Task: estimate the Stillinger-Weber (force field) result for ZnCdSeTe (space group No. 156) (1 + 1 superlattice).
Answer: volume 28.1 Å³ per atom

Q: What does PBEsol give for KInOSe (space group Pmm2)?
A: The volume is 25.4 Å³ per atom.

Task: estimate the r²SCAN result for V4C2AsP (space group P-3m1) (2 + 2 superlattice).
Answer: volume 11.4 Å³ per atom

Q: What does GFN1-xTB (tight binding) give for Al2InGaP2As2 (space group No. 160) (2 + 2 superlattice)?
A: The volume is 22.9 Å³ per atom.

Task: estimate the WC result for AlAg (space group No. 57) (2 + 2 superlattice).
Answer: volume 16.4 Å³ per atom
Experimentally, AlAg (R-3m) has a volume of 17.18 Å³/atom (diffraction).

Task: estimate the PBEsol result for ordered Al0.5Ga0.5N (space group No. 187) (1 + 1 superlattice).
Answer: volume 10.7 Å³ per atom

Q: What does EAM (force field) give for CoPdPtNi2 (space group No. 6) (1 + 1 superlattice)?
A: The volume is 12.5 Å³ per atom.

Task: estimate the MACE-MPA-0 (machine-learned potential) result for ZrNbCN (space group P4mm) (4 + 4 superlattice).
Answer: volume 11.9 Å³ per atom

Task: estimate the PBEsol result for PbGePAs (space group Cm).
Answer: volume 21.7 Å³ per atom

Task: estimate the PBE result for ordered PtGe0.5Si0.5 (space group No. 31).
Answer: volume 16.1 Å³ per atom

Q: What does PET-OMat-S (machine-learned potential) give for Ta2TiWC2N2 (space group No. 156) (2 + 2 superlattice)?
A: The volume is 10.9 Å³ per atom.

Q: What does SevenNet-l3i5 (machine-learned potential) give for ZrSnHf2O8 (space group No. 65) (1 + 1 superlattice)?
A: The volume is 12.9 Å³ per atom.

Task: estimate the LDA result for AgPtCuAl (space group No. 123) (1 + 1 superlattice).
Answer: volume 13.8 Å³ per atom

Task: estimate the LAK result for TaTiB4 (space group No. 191) (1 + 1 superlattice).
Answer: volume 9.0 Å³ per atom

Q: What does LDA give for MgCdZn2O4 (space group No. 123) (1 + 1 superlattice)?
A: The volume is 10.3 Å³ per atom.

Q: What does SCAN give for ordered Hf0.5Ti0.5 (space group No. 187) (3 + 3 superlattice)?
A: The volume is 19.4 Å³ per atom.